Simulation summary

| Compound | Space group | System | Theory | Remark | Result | measured |
|---|---|---|---|---|---|---|
| Ag2Lu | I4/mmm | - | WC | - | density of states N(E) averaged over approximately E_F ± 0.2 eV 0.359 states/eV per atom; average Fermi velocity 6.593 10⁵ m/s | - |
| Na3N | P6/mmm | - | PBEsol | - | volume per atom 20 A^3/atom | Na3N (Pm-3m): volume = 26.37 Å³/atom (293 K, diffraction) |
| GeSSe | P3m1 | - | LDA | - | C44 11.78 GPa | - |
| BaSnO2 | Pma2 | - | HSE06@PBE | - | calculated energy band gap 2.6 eV | - |
| Nb4TiZrSi12 | P2 | - | LAK | - | density of states N(E) averaged over approximately E_F ± 0.4 eV 0.248 states/eV per atom | - |
| Ta2InLuO8 | P2 | - | rSCAN | - | CBM effective mass 1.92 m₀ | - |
| AlY2N3 | R3 | - | HSE06@PBE | - | calculated minimum vertical band gap 3.649 eV | - |
| TaSbSe5 | Pm | - | PBE | - | mass density 4.277 g/cm³; mean NN distance 2.511 Å; cell length a 6.987 Å; b-axis length 3.921 Å; length of lattice vector c 10.00 Å; conventional unit-cell parameter β 98.91 degrees | - |
| palladium thiophosphate | P-3m1 | biaxially strained by -1.5% in the (0001) plane, cell otherwise fixed | PBE+D3(BJ) | - | ε(0) 9 | - |
| Ge5Si | P3m1 | - | WC | - | calculated energy band gap 0.2 eV | - |
| calcium metavanadate | C2/m | - | BLYP | doubtful | hole effective mass (harmonic mean over directions) 4.029 m₀ | - |
| Ni3CoN | R3m | - | LDA | - | magnetization M 0.1 μB/atom | - |
| Dion–Jacobson layered perovskite Nb2LaCsO7 | - | +1% strain applied along the [100] axis | RPBE | - | CBM effective mass 0.51 m₀ | - |
| Li2AuGe | F-43m | +0.8% uniaxial strain along [001] | rSCAN | - | calculated energy band gap 0.0 eV | - |
| ZrSnS2Se2 | - | sheet | HSE03 | - | conduction band minimum below the vacuum level 6.1 eV | - |
| lanthanum niobate | Cmmm | keeping the YNbO4 lattice | PBE | - | CBM effective mass 0.72 m₀ | - |
| montroydite (mercury(II) oxide) | - | - | PBE+D3(BJ) | - | formation energy per atom -0.3 eV/atom | formation enthalpy = -90.46 kJ/mol (yellow, 298 K) |
| K2AgFeF6 | Fm-3m | +2% uniaxial strain along [111], other dimensions held | PBE | not the ground state | magnetization M 0.5 μB/atom | - |
| CrCsSiO4 | Pnma | - | PBE+U | - | volume per atom 19 A^3/atom | - |
| TaTiSi2 | Cmmm | +1.6% biaxial strain in the (010) plane | r2SCAN | without LO-TO splitting | highest Γ-point phonon frequency 357 cm-1 | - |
| AgPt2IrMo4 | Pmm2 | +1.5% biaxial strain parallel to (001) | LDA | - | density of states N(E) averaged over approximately E_F ± 0.2 eV 0.733 states/eV per atom; E(ε) − E(0) 12.31 meV/atom; average in-plane stress (σ_xx + σ_yy)/2 (tensile > 0) 8.491 GPa | - |
| FeMnCs2S4 | Imm2 | - | PBE | not the ground state | formation energy per atom -0.9 eV/atom | - |
| Mn2OTe | P3m1 | - | PBEsol | - | density of states N(E) averaged over approximately E_F ± 0.2 eV 0.609 states/eV per atom; average Fermi velocity 2.623 10⁵ m/s; spin polarization near the Fermi level -34.24 %; largest local magnetic moment (spin contribution) 4.108 Bohr magnetons | - |
| In8GeSiO16 | P-1 | at 6 GPa | TPSS | - | CBM effective mass 0.21 m₀ | - |